Simulation summary

compound & symmetry & method & ΔEf [eV/atom] & expt. \\
\hline
Li4(BH4)I3 & P63mc & r2SCAN meta-GGA & -0.87 & - \\
cadmium orthotellurate & R3 & HSE06 hybrid DFT & -1.12 & - \\
BaRhPbBi & Cmcm & r2SCAN+rVV10 & -0.59 & - \\
Li2SrCd2 & I4/mmm & r2SCAN+rVV10 & -0.19 & - \\
LuAgCd2Se4 & P3m1 & r2SCAN+rVV10 & -1.01 & - \\
Ho2Sb5 & P2_1/m & r2SCAN+rVV10 & -0.76 & - \\
HoInO3 & P6_3cm & r2SCAN meta-GGA & -2.89 & - \\
Na2TiO3 & C2/c & r2SCAN+rVV10 & -2.70 & Na2TiO3 (phase not stated): formation enthalpy = -1551.6 kJ/mol (298.15 K) \\
K2Lu3O(PO4)3 & P6_3/m & r2SCAN meta-GGA & -3.07 & - \\
Ni2Al & P-3m1 & r2SCAN meta-GGA & -0.36 & - \\
NaYTl2 & P4/mmm & r2SCAN meta-GGA & -0.35 & - \\
HfTi2S6 & C2/m & r2SCAN+D4 & -1.60 & - \\
K2HI2O6Cl & Pca2_1 & r2SCAN meta-GGA & -1.01 & - \\
GaTeI & Pnnm & r2SCAN+D4 & -0.49 & - \\
MgIrAs & Pnma & r2SCAN+rVV10 & -0.46 & - \\
lithium nickelate & P2_1/c & r2SCAN+U & -1.49 & LiNiO2 (R-3m): formation enthalpy = -593.2 kJ/mol (powder, 298 K, high-temperature oxide melt drop solution calorimetry) \\
CsBaOs4P4 & P4/mmm & r2SCAN meta-GGA & -0.65 & - \\
SnTe & Cmc21 & r2SCAN+rVV10 & -0.27 & SnTe (Fm-3m): formation enthalpy = -60.6 kJ/mol (give or take 0.043, at 298 K, by mass spectrometry of the vapour) \\
hafnium monohydride & P-3m1 & DFT (PBEsol) & -0.37 & - \\
LaRe2Si2 & I4/mmm & r2SCAN meta-GGA & -0.46 & - \\
LiBO2 & I-42d & r2SCAN+rVV10 & -2.60 & LiBO2 (P21/c): formation enthalpy = -246.7 kcal/mol, or -2.674 eV/atom (298 K) \\
Li2ScTl & Fm-3m & r2SCAN meta-GGA & -0.25 & - \\
Hf2FeH2 & I4/mmm & r2SCAN meta-GGA & -0.38 & - \\
Li4BN2(N3) & C2/m & r2SCAN meta-GGA & -0.60 & - \\
TiCuGa2 & P4/mmm & r2SCAN+rVV10 & -0.42 & - \\
SrLaBr5 & Cc & r2SCAN meta-GGA & -2.33 & - \\
ditellurium chloride & C2/m & r2SCAN+D4 & -0.30 & - \\
Nd2Ti3O9 & P-3c1 & r2SCAN meta-GGA & -3.49 & - \\
paraelectric antimony sulfide iodide & Pnma & r2SCAN+rVV10 & -0.38 & SbSI (phase not stated): formation enthalpy = -25.4 kcal/mol, or -0.367 eV/atom (vapour pressure measurement) \\
strontium azide & C2/m & r2SCAN meta-GGA & -0.19 & Sr(N3)2 (Fddd): formation enthalpy = 8.8 kJ/mol (298 K) \\
Bi2ScO4I & P4/mmm & r2SCAN meta-GGA & -1.97 & - \\
Ba4Hg2P & P4/mmm & r2SCAN meta-GGA & -0.72 & - \\